DFT results

CsNaCdSe2 (space group I-4m2) was studied in PET-OMat-S (machine-learned potential), where its volume equals 32.2 Å³ per atom.
AlGaN2 (space group P-4m2) was studied in PET-MAD-S 1.6 (machine-learned potential), where its volume equals 10.9 Å³ per atom.
TiAl2 (space group P6222) was studied in LDA, where its volume equals 16.1 Å³ per atom. In experiments on TiAl2 (Cmmm), the volume is 16.09 Å³/atom (diffraction).
InGaSSe (space group Cm) was studied in LDA (remark: doubtful: it relaxed to a cell whose proportions differ from the given one's by over 8%), where its volume equals 21.9 Å³ per atom.
Within AM05, K2NiF4-type dicalcium silicate is found to have a volume of 10.6 Å³ per atom. Measurements on Ca2SiO4 (P21/c) find a volume of 12.32 Å³/atom (diffraction).
Within HSE, Ta2CAs (space group R3m) is found to have a volume of 14.0 Å³ per atom.
tungsten trisulfide (space group P6/mmm) was studied in PET-MAD-S 1.6 (machine-learned potential), where its volume equals 27.1 Å³ per atom.
Within r²SCAN, MgAl2O4 spinel (space group Fd-3m) (+2% uniaxial strain along [110]) is found to have a volume of 9.5 Å³ per atom. Experiment gives unstrained MgAl2O4 (Fd-3m) a volume of 9.45 Å³/atom (diffraction).
Within HSE, ZrCdGa2 (space group P4/mmm) is found to have a volume of 18.3 Å³ per atom.
Be2AgGaSe4 (space group I-42m) was studied in MACE-MPA-0+D3(BJ) (machine-learned potential), where its volume equals 20.5 Å³ per atom.
Cd4Hg2STe5 (space group P3m1) (-2% biaxial strain in the (0001) plane) was studied in GGA-PBEsol, where its volume equals 31.9 Å³ per atom.
La3CuN3 (space group P4/mmm) was studied in r2SCAN+SOC, where its volume equals 17.7 Å³ per atom.